According to DFT (PBEsol), BaZn2GeSn (space group I4mm) has a volume of 23.0 Å³/atom. At the PET-OMat-S (machine-learned potential) level, Zr2N (space group I41/amd) (+1.5% biaxial strain in the (001) plane) shows a volume of 16.8 Å³/atom. According to DFT (PBEsol), Nb4VCrC2N4 (space group Cm) (-1.5% biaxial strain in the (100) plane) has a volume of 9.8 Å³/atom. Experimentally, LiGaO2 (Pna21) has a volume of 10.75 Å³/atom (diffraction). At the DFT (PBEsol) level, LiGaO2 (space group I-42d) shows a volume of 10.8 Å³/atom. At the N12 level, BaRuTe (space group P-6m2) shows a volume of 27.9 Å³/atom. At the vdW-DF-C09 level, CsNaHgTe2 (space group I-4m2) shows a volume of 34.5 Å³/atom. At the MS-PBEl level, TaNi2Si2 (space group I4/mmm) shows a volume of 12.7 Å³/atom. At the PET-OMAD-S (machine-learned potential) level, Cd5STe3Se (space group P1) shows a volume of 30.8 Å³/atom. According to DFT (PBEsol), tI16-B2CO (at 5 GPa) has a volume of 6.3 Å³/atom. When YCuMo2O8 (Pbca) is measured, the volume is 14.91 Å³/atom (diffraction). According to hybrid DFT (HSE06), YCuMo2O8 (space group P-1) has a volume of 12.9 Å³/atom. At the hybrid DFT (HSE06) level, V3P (space group Pm-3n) shows a volume of 12.0 Å³/atom. According to SevenNet-0+D3(BJ) (machine-learned potential), Zn2PN3 (space group Cmc21) (-2% biaxial strain in the (010) plane) has a volume of 10.3 Å³/atom. Experiment gives unstrained SrZnO2 (Pnma) a volume of 13.90 Å³/atom (diffraction). At the PBEsol+U level, SrZnO2 (space group R-3m) (+2% biaxial strain in the (10-10) plane) shows a volume of 18.5 Å³/atom. When LiCl (Fm-3m) is measured, the volume is 17.00 Å³/atom (diffraction). At the hybrid DFT (HSE06) level, LiCl (space group P63/mmc) shows a volume of 19.7 Å³/atom. According to DFT (PBEsol), ReFeCo (space group P3m1) has a volume of 12.1 Å³/atom. According to DFT (PBEsol), Li2CdSnSe2Te2 (space group C2) has a volume of 28.5 Å³/atom. According to DFT (r2SCAN), V3Mo (space group C2/m) has a volume of 13.8 Å³/atom. In experiments on KO (Cmce), the volume is 19.10 Å³/atom (diffraction). According to HISS, KO (space group C2/m) has a volume of 19.4 Å³/atom. According to r2SCAN+rVV10, Sn2MoSiO6 (space group R3) has a volume of 14.7 Å³/atom. According to Stillinger-Weber (force field), Cd5S3Te2 (space group Imm2) has a volume of 28.2 Å³/atom. According to hybrid DFT (HSE06), Ag4SrP2 (space group R-3m) has a volume of 20.0 Å³/atom. At the r2SCAN+SOC level, HfMoSn (space group I4mm) shows a volume of 19.2 Å³/atom. At the HSE06+D3(BJ) level, Si3GeTe4I4 (space group P1) shows a volume of 33.4 Å³/atom. At the DFT (PBEsol) level, Hg4S3Se (space group I4/mmm) shows a volume of 20.9 Å³/atom.